| Formula | Space group | System | Method | Result | experiment |
|---|---|---|---|---|---|
| CaMnFeBi2 | I-4m2 | - | DFT-PBEsol | calculated density 8.508 g/cm^3; mean NN distance 2.799 Å; unit-cell edge length a 3.686 Å; lattice parameter c 16.34 Å; avg. NN distance at the Bi site (4 neighbors) 2.724 Å | - |
| Co2PI | P-6m2 | - | revTPSS | DOS within ~0.2 eV of E_F 0.759 states/eV per atom; avg. Fermi velocity v_F 3.063 10⁵ m/s | - |
| SrZrO3 | P4mm | - | DFT-PBEsol | calculated VBM–CBM gap 3.28 eV | - |
| NbAs | I4_1md | - | DFT-PBEsol | calculated density 8.125 g/cm^3; mean NN distance 2.603 Å; unit-cell edge length a 3.440 Å; lattice parameter c 11.59 Å; avg. NN distance at the Nb site (6 neighbors) 2.607 Å | density 7.93 g/cm³ (tetragonal), a = 3.452, c = 11.673 Å (tetragonal NbAs-type, 300 K, powder XRD) |
| CdMnTe2 | Cmmm | +1% biaxial strain in the (100) plane | PBE+rVV10L+U | calculated VBM–CBM gap 0.00 eV | unstrained CdMnTe2 (alloy, F-43m): band gap 2.2 eV (293 K, optical absorption edge) |
| MgSnO2 | Imma | +1.5% uniaxial strain along [010], other dimensions held | PBE+D3(BJ) | mean NN distance 2.067 Å; shortest center-to-vertex distance in the O coordination polyhedron 2.013 Å; longest O–X distance (X = first-shell neighbor) 2.231 Å | - |
| TiVSi4 | Amm2 | +2.4% biaxial strain in the (001) plane | DFT-PBEsol | DOS within ~0.2 eV of E_F 0.527 states/eV per atom; strain energy per atom 15.71 meV per atom; mean in-plane stress σ_∥ (positive = tensile) 7.813 GPa | - |
| Hf3ZrO8 | Amm2 | - | DFT-PBEsol | cell volume per atom 11.0 Å^3/atom | - |
| CoZnO2 | Cm | -1% biaxial strain in the (001) plane | BLYP | magnetic moment 0.75 μB/atom | - |
| InGaS2 | P-6m2 | -2.25% uniaxial strain along [1-100], other dimensions held | HSE06@PBE | calculated VBM–CBM gap 1.97 eV | - |
| VTi2S2Se4 | C2/m | on the lattice of VSn2S2Se4 | DFT-PBEsol | DOS within ~0.2 eV of E_F 0.660 states/eV per atom; spin polarization P close to the Fermi level 72.68 %; largest local spin magnetic moment μ_spin 1.325 μB | - |
| Na2Sb4O11 | R-3c | +2% biaxial strain in the (10-10) plane | DFT-HSE06 | calculated VBM–CBM gap 2.44 eV | - |